{"formula": "SnMgSeTe", "sg": "P-6m2", "case": "pressurized to 1.5 GPa", "xc": "rev-vdW-DF2", "volume [Å³ per atom]": 34.1}
{"formula": "TiSSe", "case": "2D form", "xc": "r²SCAN", "density of states within about 0.2 eV of the Fermi level [states/eV per atom]": 0.221}
{"formula": "ScMgRbN2", "sg": "P-4m2", "xc": "GGA-PBE", "elastic constant C13 [GPa]": 9.77, "elastic constant C33 [GPa]": 66.77, "elastic constant C44 [GPa]": 1.63, "Poisson's ratio (Hill average)": 0.322}
{"formula": "ordered Mg0.75Zn0.25O", "sg": "P3m1", "xc": "GGA-PBE", "bulk modulus [GPa]": 119}
{"formula": "Fe4ZrY", "sg": "F-43m", "xc": "GGA-PBEsol", "volume [Å³ per atom]": 14.6}
{"formula": "Fe4Zr2Ge5", "sg": "Ibam", "xc": "GGA-PBE", "magnetic moment [μB per atom]": 0.74}
{"formula": "SnTiO2", "sg": "P-6", "xc": "SevenNet-l3i5 (machine-learned potential)", "remark": "without LO-TO splitting", "highest zone-center phonon [cm⁻¹]": 596}
{"formula": "FeBa3Ge5O14", "sg": "P1", "xc": "r²SCAN", "magnetic moment [μB per atom]": 0.17}
{"formula": "NbMo3O8", "sg": "P2/m", "xc": "GGA-PBE", "mean distance from the Mo site to its 6 nearest neighbours [Å]": 2.047}
{"formula": "Ga3AlCu4O8", "sg": "P-3m1", "xc": "MACE-MPA-0 (machine-learned potential)", "lowest optical phonon at the zone centre (negative if imaginary) [cm⁻¹]": 32.04}
{"formula": "SnHfSe2Te2", "case": "2D form, uniaxial strain of +2% in the sheet plane, transverse to the shortest primitive vector", "xc": "GGA-PBEsol", "remark": "doubtful", "work function [eV]": 5.56}
{"formula": "D022 Al3Mo", "xc": "PET-MAD-S 1.6 (machine-learned potential)", "elastic constant C11 [GPa]": 157.5, "elastic constant C12 [GPa]": 184.2, "elastic constant C13 [GPa]": 58.87, "elastic constant C33 [GPa]": 271.2, "elastic constant C44 [GPa]": 94.43}
{"formula": "CsMnCoF5", "sg": "Imma", "xc": "PBE+U", "lattice constant a [Å]": 6.689, "lattice constant b [Å]": 7.811, "lattice constant c [Å]": 10.84}
{"formula": "tetragonal Zr2Cu", "xc": "GGA-PBEsol", "density of states within about 0.2 eV of the Fermi level [states/eV per atom]": 0.592, "mean Fermi velocity [10⁵ m/s]": 4.159}
{"formula": "Bi4Pt4Y3La", "sg": "Cm", "xc": "PET-OMAD-S (machine-learned potential)", "lowest optical phonon at the zone centre (negative if imaginary) [cm⁻¹]": 56.31}
{"formula": "A15 Mo3Pt", "sg": "Pm-3n", "case": "-2.4% uniaxial strain along [111]", "xc": "TPSS", "density of states within about 0.2 eV of the Fermi level [states/eV per atom]": 0.965}
{"formula": "Ga4CdZnO8", "sg": "F-43m", "case": "-4.5% (001) biaxial strain", "xc": "HSE06@PBE", "calculated smallest direct gap [eV]": 3.685}
{"formula": "barium indium oxide", "sg": "Ima2", "case": "ε_[001] = +0.5%, uniaxial", "lab value": "Ba2In2O5 (Ima2): a = 16.754, b = 6.105, c = 5.973 Å (diffraction, on the paper's own axes)", "xc": "GGA-PBE", "lattice constant a [Å]": 16.81, "lattice constant b [Å]": 6.217, "lattice constant c [Å]": 6.075, "density [g/cm³]": 6.114, "mean distance to the nearest neighbour [Å]": 2.239, "shortest distance from Ba to its first shell of neighbours [Å]": 2.668}
{"formula": "W3MoSe8", "sg": "Imm2", "case": "-1.5% biaxial strain in the (010) plane", "xc": "PBE+D3(BJ)", "remark": "doubtful", "electron effective mass [electron masses]": 0.43}
{"formula": "TaNb2N3", "sg": "P-6m2", "xc": "GGA-PBEsol", "lattice constant a [Å]": 2.931, "lattice constant c [Å]": 8.587, "density [g/cm³]": 10.62, "mean distance to the nearest neighbour [Å]": 2.214}
{"formula": "SnSSe", "case": "2D form, uniaxial strain of +0.75% in the sheet plane, transverse to the shortest primitive vector", "xc": "GGA-PBE", "electron effective mass [electron masses]": 0.36}
{"formula": "SnGeSi", "sg": "Pmm2", "case": "ε_[001] = -1.5%, uniaxial", "xc": "GGA-PBEsol", "density of states within about 0.4 eV of the Fermi level [states/eV per atom]": 0.107, "energy relative to the unstrained cell [meV/atom]": 1.151, "uniaxial stress, positive in tension [GPa]": -1.008}
{"formula": "Rb3BiCl6", "sg": "Fm-3m", "xc": "HSE06@PBE", "calculated smallest direct gap [eV]": 4.912}
{"formula": "ordered Sn0.2Si0.8C", "sg": "R3m", "case": "+1.5% (0001) biaxial strain", "xc": "GFN1-xTB (tight binding)", "volume [Å³ per atom]": 11.9}